Calculated properties

PBEsol run on cubic Mg3Bi (Pm-3m), on the lattice of Mg3Sb (remark: doubtful) finished: avg. Fermi velocity v_F = 9.913 10⁵ m/s
RPBE run on SnPbGe2 (P-4m2) (remark: doubtful) finished: mean density of states in a window of roughly ±0.2 eV centred on E_F = 0.131 states/eV per atom
PBE+U run on cubic Mn3Sb4O6F6 (I-43m) finished: maximum site-projected spin moment = 4.660 Bohr magnetons
PBEsol run on tetragonal La2MoO6 (I-42m) finished: lattice constant a = 4.251 angstrom, c-axis lattice parameter = 16.14 angstrom, density = 5.350 g/cc, nearest-neighbor distance averaged over all atoms = 2.052 angstrom; vs experimental value: a = 4.089, c = 15.99 Å (diffraction)
vdW-DF2 run on NiO2 (R-3m), started as R-3m finished: formation energy per atom = -0.91 eV/atom
PBEsol run on rhombohedral Sc2InGaO6 (R3) finished: electron effective mass m* = 0.47 mₑ
PBEsol run on tetragonal ordered Zr0.4Ti0.6N (I4/mmm), -1.5% biaxial strain in the (001) plane finished: mean density of states in a window of roughly ±0.2 eV centred on E_F = 0.389 states/eV per atom, energy relative to the unstrained structure = 10.29 meV/atom, avg. in-plane stress (+ = tension) = -11.06 GPa
LDA run on trigonal W2MoReS8 (P3m1), -2.4% biaxial strain in the (0001) plane finished: calculated energy gap = 0.00 eV
PBE run on rhombohedral Mg2TiSnO6 (R3), on the lattice of Mg2SnSiO6 finished: nearest-neighbor distance averaged over all atoms = 1.945 angstrom, average distance from the Ti site to its 6 nearest neighbors = 1.974 angstrom
PW91 run on orthorhombic ordered In0.5Al0.5Bi (Amm2) finished: mean density of states in a window of roughly ±0.2 eV centred on E_F = 0.385 states/eV per atom, avg. Fermi velocity v_F = 9.201 10⁵ m/s, shear modulus (VRH average) = 21.44 GPa, E_VRH = 55.09 GPa, Poisson's ratio (Hill) = 0.285, longitudinal sound velocity v_l (polycrystalline) = 2.988 km s⁻¹
SevenNet-0 (machine-learned potential) run on tetragonal LaTiO2Te (P4/mmm) (remark: without LO-TO splitting) finished: top zone-centre optical mode = 344 cm⁻¹
PBE run on trigonal GeBi2Sb2Te7 (P-3m1) (remark: doubtful: it includes the strain energy of another functional's geometry) finished: formation energy per atom = -0.16 eV/atom